Calculations on Cd2SSe (P-4m2) with PBE (remark: doubtful) yield a mean electronic relative permittivity of 7.485 and a long-wavelength refractive index (mean over directions) of 2.736. Experimentally, Cd2SSe (alloy, P63mc) has a refractive index of 2.35 (film, transmission). With PBE, we obtain for thallium chloride (F-43m, cubic) a mean electronic relative permittivity of 2.890, a long-wavelength refractive index (mean over directions) of 1.700 and a birefringence (extraordinary less ordinary index) of 0.000. In the lab, TlCl (Pm-3m) shows an electronic permittivity of 4.76 (293 K) and a refractive index of 2.247 (at 589 nm).